First-principles data

MoAg in Cmmm, -2.4% uniaxial strain parallel to [100] by MACE-MPA-0 (machine-learned potential) -> E(ε) − E(0) 0.716 meV per atom, applied uniaxial stress (σ > 0 for tension) -0.513 GPa
Tl$_2$As$_2$SnS$_6$ in P$\bar{3}$, +2.4% (0001) biaxial strain by LDA -> electron band mass 0.49 m_0
PbGeCSi in R3m by SevenNet-l3i5 (machine-learned potential) -> average volume per atom 18.6 Å^3/atom
HfZrN in Cmmm, 8 GPa by GGA-PBEsol -> DOS at the Fermi level 0.467 states/eV per atom
ZrV2Cu9 in R-3m by GGA-PBE -> cell parameter a 5.406 angstrom, length of lattice vector c 19.38 angstrom
ZrB$_2$ in P6/mmm, same cell size and shape as TaB$_2$ by GGA-PBEsol -> mean NN distance 1.997 angstrom, mean Zr-site bond distance (CN = 12) 2.425 angstrom
GeSi$_9$ in I$\bar{4}$m2, uniaxial [100] strain of +1.6%, laterally clamped by GFN1-xTB (tight binding) -> calculated E$_g$ (direct) 0.401 eV
Ba$_7$CaSn$_8$O$_{24}$ in Pm$\bar{3}$m by GGA-PBE -> calculated E$_g$ (direct) 0.536 eV
FeMnPtNi in Pmmm, +3% biaxial strain in the (001) plane by GGA-PBE -> near-Fermi-level density of states (DOS, window half-width ≈ 0.4 eV) 0.894 states/eV per atom, maximum atom-resolved spin moment 3.230 μB
wurtzite SiGe, -4.5% uniaxial strain parallel to [11$\bar{2}$0] by PW91 (remark: without LO-TO splitting) -> highest optical phonon frequency at Γ 411 cm-1; vs lab value: Si0.5Ge0.5 (diamond-type random alloy, Fd-3m): highest zone-centre phonon = 490 cm⁻¹ (film, 300 K, Raman scattering)
LaY$_5$Al$_2$O$_{12}$ in Cm, +1.12% [001]/[010] shear strain by HSE06@PBE -> calculated E$_g$ (direct) 6.266 eV
CaCu5-type LaNi$_5$ in P6/mmm, +3% (11$\bar{2}$0) biaxial strain by GGA-PBEsol -> calculated VBM–CBM gap 0.00 eV; vs lab value: unstrained LaNi5 (Haucke compound, P6/mmm): band gap = 0 eV (a metal, no gap)
Pd$_4$SiGe$_3$ in Pm by GGA-PBEsol -> ΔE$_f$ -0.53 eV atom⁻¹
AlTaO$_4$ in Cmmm by LAK -> average volume per atom 10.5 Å^3/atom; vs lab value: AlTaO4 (C2/m): volume = 11.73 Å³/atom (diffraction)
Hf$_2$ZrS$_2$Se$_4$, two-dimensional crystal, uniaxial strain ε$_{yy}$ = +0.75%, y in-plane and ⊥ shortest lattice vector by r²SCAN -> cell parameter a 6.474 angstrom, unit-cell edge length b 11.32 angstrom, mean NN distance 2.608 angstrom, thickness t measured between outermost atomic centres 3.144 angstrom, min. S–1NN distance 2.543 angstrom, maximum first-shell S–neighbour separation r$_{max}$ 2.573 angstrom
Sn$_3$S$_2$Se in Immm by r²SCAN (remark: doubtful: it includes the strain energy of another functional's geometry) -> ΔE$_f$ -0.40 eV atom⁻¹
Ga$_4$PAs$_3$ in Pc by r2SCAN+rVV10 -> ΔE$_f$ -0.45 eV atom⁻¹
MgPbO$_2$ in P4/nmm by GGA-PBE -> direction-averaged hole mass m$_h$ (harmonic mean) 0.807 m_0, isotropic shear modulus μ (Hill approximation) 24.59 GPa, Hill-averaged Young's modulus 60.60 GPa, polycrystalline Poisson's ratio ν (Hill average) 0.232
In$_6$P$_5$As in Pm, +1% (001) biaxial strain by GFN1-xTB (tight binding) -> average volume per atom 27.1 Å^3/atom
TaVO5 in P2/m by GGA-PBEsol -> ρ$_{calc}$ 5.931 g/cm³, mean NN distance 1.825 angstrom, cell parameter a 3.823 angstrom, unit-cell edge length b 3.659 angstrom, length of lattice vector c 12.51 angstrom, conventional unit cell angle β 93.60 deg
ZrS2, sheet by GGA-PBEsol -> calculated VBM–CBM gap 1.00 eV
WAsI in P$\bar{6}$m2, 4 GPa by PBE+D3(BJ) -> volume change -4.300 %
VAsO$_5$ in P$\bar{1}$, +3% biaxial (001) strain at constant perpendicular cell length by PBE+D3(BJ) -> mean NN distance 1.681 angstrom, min. V–1NN distance 1.562 angstrom, maximum first-shell V–neighbour separation r$_{max}$ 1.562 angstrom
antimonselite (Sb$_2$Se$_3$), +1% (100) biaxial strain by PBE+D3(BJ) -> average volume per atom 26.6 Å^3/atom; vs lab value: unstrained Sb2Se3 (Pnma): volume = 26.92 Å³/atom (diffraction)